Formula	Space group	Theory	Calculated energy band gap [eV]	measured
tetragonal CuAlSe$_2$	P4$_2$/m	RS-DDH	3.98	CuAlSe2 (I-42d): band gap = 2.61 eV (diffuse reflectance)